[r2SCAN] MnLaAsH [P4/nmm] (remark: the magnetic order is undecided): largest local moment = 3.92 μ_B, Js = 0.65 T, abs((N_↑ − N_↓)/(N_↑ + N_↓)) at EF = 92 %, energy advantage of parallel spin alignment over the best alternative arrangement = 1 meV per magnetic atom
[HSE06] scheelite SrWO4 [I41/a]: calculated VBM–CBM gap = 6.07 eV
[r2SCAN] ThGd4CN4 [I4/mmm]: E_f = -1.48 eV per atom
[PBE] MgTeO3 [P21/c]: volume per atom = 15.1 Å3/atom
[r2SCAN+U] FeSiO2(OH)2 [Pm]: largest local moment = 3.40 μ_B, Js = 0.00 T, energy advantage of parallel spin alignment over the best alternative arrangement = -39 meV per magnetic atom
[PBE] Nb3Te4 [P63/m]: density = 7.08 g/cm^3, ΔE vs. competing phases = -38 meV/atom, crystal binding energy relative to isolated atoms = 4.84 eV per atom, total DOS at the Fermi energy = 0.53 per eV per atom
[r2SCAN] FeTaP [F-43m]: volume per atom = 14.1 Å3/atom
[PBE0] LaF3 [P63/m]: volume per atom = 16.6 Å3/atom; vs experiment: LaF3 (P-3c1): volume = 13.80 Å³/atom (diffraction)
[r2SCAN+rVV10] NbVI6 [P2/m]: largest local moment = 2.47 μ_B, Js = 0.00 T, abs((N_↑ − N_↓)/(N_↑ + N_↓)) at EF = 100 %, energy advantage of parallel spin alignment over the best alternative arrangement = -14 meV per magnetic atom
[r2SCAN+rVV10] Pt2IrTe4 [R-3m]: calculated VBM–CBM gap = 0.00 eV
[r2SCAN+rVV10] Ca2BC3N3 [Cm]: E_f = -0.37 eV per atom
[r2SCAN] IrOs2Nb [Cmcm], nonmagnetic calculation: volume per atom = 14.8 Å3/atom
[r2SCAN] Ti3Mg8SiO16 [P-4m2]: E_f = -3.12 eV per atom
[r2SCAN+rVV10] WLi3O3F3 [C2/m]: E_f = -2.80 eV per atom
[r2SCAN+rVV10] ZrK2O3 [C2/m]: density = 3.95 g/cm^3, ΔE vs. competing phases = 6 meV/atom, crystal binding energy relative to isolated atoms = 5.47 eV per atom; vs experiment: ZrK2O3 (Pnma): density = 3.3 g/cm³ (single crystal, X-ray density, X-ray diffraction)
[r2SCAN] Ni4W [I4/m]: bulk modulus = 263 GPa
[r2SCAN+rVV10] MnFeCoSi [F-43m]: largest local moment = 2.80 μ_B, Js = 1.09 T, abs((N_↑ − N_↓)/(N_↑ + N_↓)) at EF = 99 %, energy advantage of parallel spin alignment over the best alternative arrangement = 65 meV per magnetic atom; vs experiment: ordered moment = 2.22 μB (polycrystal, for Mn, 295 K, XMCD sum rules), saturation moment per atom = 1.012 μB (5 K, SQUID magnetometry)
[r2SCAN+rVV10] HBO2 [Cmc21]: total magnetic moment per atom = 0.00 μB/atom
[HSE06] PdAgKF6 [P312]: calculated min. direct gap = 2.86 eV
[PBEsol+U+V (U and V by linear response)] ReNiF6 [I4/m], element: Ni: maximum atomic moment m_max within PBEsol+U+V = 1.76 μ_B
[PBE] SnGd2S5 [Pbam]: total magnetic moment per atom = 0.00 μB/atom
[r2SCAN] Cs4CuO3 [C2/m]: density = 4.80 g/cm^3, ΔE vs. competing phases = 93 meV/atom, crystal binding energy relative to isolated atoms = 2.95 eV per atom, total DOS at the Fermi energy = 0.09 per eV per atom
[HSEsol] Rb3BAs2 [C2/c]: volume per atom = 33.7 Å3/atom; vs experiment: volume = 34.62 Å³/atom (diffraction)
[r2SCAN] Al2MgTe4 [I-4]: density = 4.24 g/cm^3, ΔE vs. competing phases = -12 meV/atom, crystal binding energy relative to isolated atoms = 3.28 eV per atom